First-principles data

W2CrSe4Te2 in P3m1, #156
functional: r²SCAN+rVV10
remark: not the ground state; doubtful
average volume per atom: 22.4 Å³ per atom

ordered CdS0.5Te0.5 in P-4m2, #115
functional: Stillinger-Weber (force field)
average volume per atom: 29.1 Å³ per atom

ordered Zn0.5Hg0.5S in Pmn21, #31
functional: HISS
average volume per atom: 23.4 Å³ per atom

Y4ZnAl3 in P4/mmm, #123
functional: BLYP
average volume per atom: 24.3 Å³ per atom

HfPd2Al in P63/mmc, #194
functional: PET-MAD-S 1.6 (machine-learned potential)
average volume per atom: 16.7 Å³ per atom

W3MoS8 in Pmm2
functional: HSE06+D3(BJ)
average volume per atom: 16.7 Å³ per atom

Sc2B2AlN5 in R3m, #160
functional: DFT (r2SCAN)
average volume per atom: 8.3 Å³ per atom

CuAgHgSiTe4 in I-4, #82
functional: PET-OMat-S (machine-learned potential)
average volume per atom: 30.5 Å³ per atom

Nb9Fe2Ru in C2/m, #12
functional: BEEF-vdW
average volume per atom: 16.4 Å³ per atom

CuAgCdSnSTe3 in P1, #1
functional: hybrid DFT (HSE06)
average volume per atom: 29.7 Å³ per atom

NaPH2 in Imm2, #44
functional: hybrid DFT (HSE06)
average volume per atom: 15.7 Å³ per atom

Li2TlGaTe4 in I-4
functional: DFT (r2SCAN)
average volume per atom: 32.3 Å³ per atom

HgZnSSe in P3m1
functional: DFT (r2SCAN)
average volume per atom: 24.2 Å³ per atom

VRu2Zn in P4/mmm, #123, at 12 GPa
functional: DFT (r2SCAN)
average volume per atom: 12.7 Å³ per atom

CaY3 in Pmm2, #25
functional: SCAN
average volume per atom: 34.5 Å³ per atom

ZrPtPdIn in Imm2, #44
functional: GAM
average volume per atom: 18.6 Å³ per atom

HfIrRhNi in Pmmm, #47
functional: r²SCAN+rVV10
average volume per atom: 14.3 Å³ per atom

La3YSc4Sb4 in I4mm, #107
functional: PET-MAD-S 1.6 (machine-learned potential)
average volume per atom: 27.7 Å³ per atom

AgGaSnSe4 in I-4, #82
functional: DFT (LDA)
average volume per atom: 25.1 Å³ per atom

OsPdAs in F-43m, #216
functional: PBEsol+SOC
average volume per atom: 15.7 Å³ per atom

Pt3Ni2Au in P4/mmm, at 2.5 GPa
functional: hybrid DFT (HSE06)
remark: doubtful
average volume per atom: 14.3 Å³ per atom

La2PtPdP2 in P-6m2, #187, +1% biaxial strain in the (0001) plane
functional: DFT (LDA)
average volume per atom: 20.3 Å³ per atom

ScCu2GaO4 in P-3m1, #164
functional: r²SCAN+D3(BJ)-ATM
average volume per atom: 11.7 Å³ per atom

NiCu4 in C2/m, #12
functional: HISS
average volume per atom: 11.5 Å³ per atom

Be2Zn2Se3Te in R3m
functional: DFT (PBEsol)
average volume per atom: 20.9 Å³ per atom

KRbH2F4 in I422, at 4 GPa
functional: DFT (PBEsol)
average volume per atom: 12.9 Å³ per atom

Sc2O2S in P-3m1
functional: SevenNet-0 (machine-learned potential)
average volume per atom: 13.7 Å³ per atom
experiment: Sc2O2S (P63/mmc): volume 13.43 Å³/atom (diffraction)

Pb6SiO8 in F-43m, #216
functional: DFT (r2SCAN)
average volume per atom: 20.1 Å³ per atom

Mg2AgInS4 in Cm, #8
functional: PET-OMAD-S (machine-learned potential)
average volume per atom: 23.1 Å³ per atom

AgAlGeSe4 in I-4, #82
functional: DFT (PBEsol)
average volume per atom: 24.3 Å³ per atom

CaIr3B in Pm-3m
functional: DFT (PBEsol)
average volume per atom: 14.4 Å³ per atom

Al2NP in Pmc21, #26
functional: DFT (r2SCAN)
average volume per atom: 14.7 Å³ per atom